Computed values

* iron monoaluminide (Pm-3m): PBE formation energy per atom -0.32 eV per atom; vs experiment: formation enthalpy = -12.2 kcal/mol (B2)
* La10OSe14 (I41/acd): optB88-vdW formation energy per atom -2.25 eV per atom
* PrLuSe<sub>3</sub> (Cmcm): optB88-vdW formation energy per atom -1.95 eV per atom
* zinc diarsenide (P2<sub>1</sub>/c): r2SCAN+rVV10 formation energy per atom -0.20 eV per atom; vs experiment: formation enthalpy = -7.6 kcal/mol, or -0.11 eV/atom (298 K)
* PbFeO(BO<sub>3</sub>) (Pnma): PBE+D3 (remark: D3 may have made this false) formation energy per atom -1.67 eV per atom
* ZnSb2O6 (P42/mnm): r2SCAN+rVV10, corrected for spin-orbit coupling formation energy per atom -1.66 eV per atom
* CuFeS2 (I-42d): HSE06+D3 (remark: D3 may have made this false) formation energy per atom -0.60 eV per atom; vs experiment: formation enthalpy = -45.5 kcal/mol, or -0.493 eV/atom (298 K)
* rhombohedral tetraboron carbide: r2SCAN formation energy per atom -0.05 eV per atom; vs experiment: formation enthalpy = -72 kJ/mol
* marcasite-type osmium diphosphide (Pnnm): SCAN formation energy per atom -0.58 eV per atom; vs experiment: formation enthalpy = -33 kcal/mol (298 K)
* BIBO (BIBO): r2SCAN formation energy per atom -2.29 eV per atom
* HoNiSb (F-43m): r2SCAN+D4 formation energy per atom -1.02 eV per atom
* lanthanum tritelluride (Cmcm): optB86b-vdW formation energy per atom -1.10 eV per atom
* A15 niobium-three-tin: PET-OMat (a learned potential that was trained on PBE), at its own relaxed structure and not DFT's formation energy per atom -0.18 eV per atom; vs experiment: NbSn0.3333 (alloy, Pm-3n): formation enthalpy = -21.59 kJ/mol (298 K, Knudsen effusion mass spectrometry at high temperature)
* DyVO4 (I41/amd): B3LYP formation energy per atom -3.35 eV per atom
* 1T-titanium(IV) selenide: HSEsol formation energy per atom -1.30 eV per atom
* Ag<sub>2</sub>Nb(S<sub>2</sub>)(P<sub>2</sub>S<sub>6</sub>) (Pnma): r2SCAN+rVV10 formation energy per atom -0.49 eV per atom